{"formula": "YMoFe11", "sg": "Imm2", "xc": "GGA-PBE", "cell parameter a [Å]": 4.696, "lattice parameter b [Å]": 8.422, "cell length c [Å]": 8.513}
{"formula": "LuZn3PAs2", "sg": "P-6m2", "case": "uniaxially strained by +1% along [0001]", "xc": "rev-vdW-DF2", "average electron effective mass [m0]": 0.07}
{"formula": "BiNbO4", "sg": "Cmmm", "xc": "SevenNet-0 (machine-learned potential)", "E_form [eV per atom]": -1.98}
{"formula": "LaCu2Si2", "sg": "I4/mmm", "case": "uniaxially strained by +4.5% along [110]", "xc": "r2SCAN meta-GGA", "electronic DOS in a window of about ±0.2 eV centered on the Fermi energy [states/eV per atom]": 0.280, "strain-induced change in total energy [meV/atom]": 13.40, "σ (uniaxial, tension positive) [GPa]": 5.646}
{"formula": "W2MoS6", "case": "sheet", "xc": "GGA-PBE", "valence band maximum below the vacuum level [eV]": 5.81}
{"formula": "Sc2AsN", "sg": "Cm", "xc": "revTPSS", "average electron effective mass [m0]": 1.35}
{"formula": "TaMnRuAl", "sg": "F-43m", "xc": "DFT-LDA", "total magnetic moment per atom [Bohr magnetons per atom]": 0.20}
{"formula": "TaW3Mo2N6", "sg": "P3m1", "xc": "r2SCAN meta-GGA", "cell volume per atom [A^3/atom]": 10.3}
{"formula": "hexagonal CsCdBr3", "case": "uniaxially strained by +1% along [11-20]", "xc": "GGA-PBE", "strain-induced change in total energy [meV/atom]": 0.167, "σ (uniaxial, tension positive) [GPa]": 0.145}
{"formula": "Pb4Zn4S7Se", "sg": "Cm", "xc": "HSE06@PBE", "computed E_gap [eV]": 2.55}
{"formula": "CsSnI3", "sg": "Pm-3m", "case": "keeping the CsSnBr3 lattice", "xc": "PET-MAD-S 1.6+D3(BJ) (machine-learned potential)", "bulk modulus B_0 [GPa]": 42}
{"formula": "In2Ga3AlN6", "sg": "Cm", "case": "biaxial ε_∥ = +2.4%, (100) plane", "xc": "HSE06@PBE", "computed E_gap [eV]": 1.92}
{"formula": "MgZn4O5", "sg": "R-3m", "xc": "r2SCAN meta-GGA", "E_form [eV per atom]": -1.85}
{"formula": "Sc2Te3", "case": "two-dimensional (2D) nanosheet, ε = +2% along the shortest lattice translation, zero transverse strain", "xc": "HSE06 hybrid DFT", "valence band maximum below the vacuum level [eV]": 5.81}
{"formula": "SnPb2SiO8", "sg": "Cmm2", "xc": "SevenNet-0+D3(BJ) (machine-learned potential)", "remark": "without LO-TO splitting", "maximum zone-center phonon frequency (no LO-TO splitting) [cm-1]": 729}
{"formula": "AlInGa2O6", "sg": "P-3m1", "xc": "GGA-PBE", "average electron effective mass [m0]": 0.24}
{"formula": "KMnP", "sg": "P4/nmm", "case": "biaxial ε_∥ = -3%, (001) plane", "xc": "PET-OMat-S (machine-learned potential)", "remark": "not the ground state", "cell volume per atom [A^3/atom]": 24.9, "experimental value": "unstrained KMnP (P4/nmm): volume = 23.36 Å³/atom (diffraction)"}
{"formula": "RbKCa2F6", "sg": "Fm-3m", "case": "+1% uniaxial strain along [001]", "xc": "WC", "strain-induced change in total energy [meV/atom]": 0.638, "σ (uniaxial, tension positive) [GPa]": 1.200}
{"formula": "CuGaSSe", "sg": "P3m1", "case": "uniaxially strained by -0.75% along [0001]", "xc": "GGA-PBE", "cell volume per atom [A^3/atom]": 21.5}
{"formula": "ZrRuP", "sg": "P-62m", "case": "on the lattice of TiRuP", "xc": "revPBE", "electronic DOS in a window of about ±0.2 eV centered on the Fermi energy [states/eV per atom]": 0.606}
{"formula": "ordered Ta0.5Nb0.5C", "sg": "P4/mmm", "case": "uniaxially strained by +0.75% along [110]", "xc": "r2SCAN meta-GGA", "lowest Γ-point phonon frequency excluding acoustic modes (imaginary reported as negative) [cm-1]": 175.7}
{"formula": "Ag2Ta8O21", "sg": "C2/m", "xc": "SevenNet-l3i5 (machine-learned potential)", "remark": "without LO-TO splitting", "maximum zone-center phonon frequency (no LO-TO splitting) [cm-1]": 887}
{"formula": "MoWS2Se2", "sg": "P-6m2", "case": "biaxial ε_∥ = -0.75%, (0001) plane", "xc": "GFN1-xTB (tight binding)", "average electron effective mass [m0]": 0.82}
{"formula": "CuAlSiO4", "sg": "I2_12_12_1", "case": "pressure: 3 GPa", "xc": "r2SCAN meta-GGA", "cell volume per atom [A^3/atom]": 10.6}